Formula & Space group & Case & Theory & Remark & Relative permittivity ε$_{r}$ (electronic contribution, averaged over directions) & n$_{avg}$ (long-wavelength limit, mean over directions) & expt. \\
\hline
GaP (gallium phosphide) & R$\bar{3}$m, No. 166 & +0.75% isotropic strain within the (0001) plane & GGA-PBEsol & doubtful & 12.70 & 3.563 & unstrained GaP (F-43m): electronic permittivity = 9.11, refractive index = 3.31 (visible) \\
ordered In$_{0.5}$Al$_{0.25}$Ga$_{0.25}$P$_{0.75}$As$_{0.25}$ & Pmm2 & pressurized to 2 GPa & GGA-PBE & doubtful & 10.64 & 3.262 & - \\
monoclinic AgAlAs2P2 & #5 & 1.5 GPa & GGA-PBEsol & doubtful & 15.67 & 3.959 & - \\
InSc$_{2}$YN$_{4}$ & I$\bar{4}$m2, No. 119 & -1% axial strain in the [001] direction & GGA-PBEsol & doubtful & 10.51 & 3.242 & - \\